Calculated properties

Q: What does PET-OMat-S (machine-learned potential) give for rhombohedral InGa3PSb3 (R3m)?
A: The incompressibility is 47 GPa.

Q: What does HISS give for tetragonal SrCaLa4In2N2 (I4/mmm)?
A: The electronic DOS in a window of about ±0.4 eV centered on the Fermi energy is 0.280 states/eV per atom, the shear modulus (VRH average) is 48.23 GPa, the polycrystalline Young's modulus (Hill) is 116.5 GPa, the highest Γ-point phonon frequency of the simulation cell is 393.7 cm-1, the isotropic Poisson ratio (VRH) is 0.208 and the longitudinal wave velocity of the polycrystalline aggregate is 4.741 km/s.

Experiment gives ZnCd2Se3 (alloy, P63mc) a band gap of 1.99 eV (295 K, photoluminescence).
Q: What does HISS give for orthorhombic ZnCd2Se3 (I2_12_12_1)?
A: The calculated bandgap energy is 1.39 eV.

Task: estimate the PET-OMat-S (machine-learned potential) result for orthorhombic Zr4SiGe (Imma).
Answer: cell volume per atom 20.0 Å³ per atom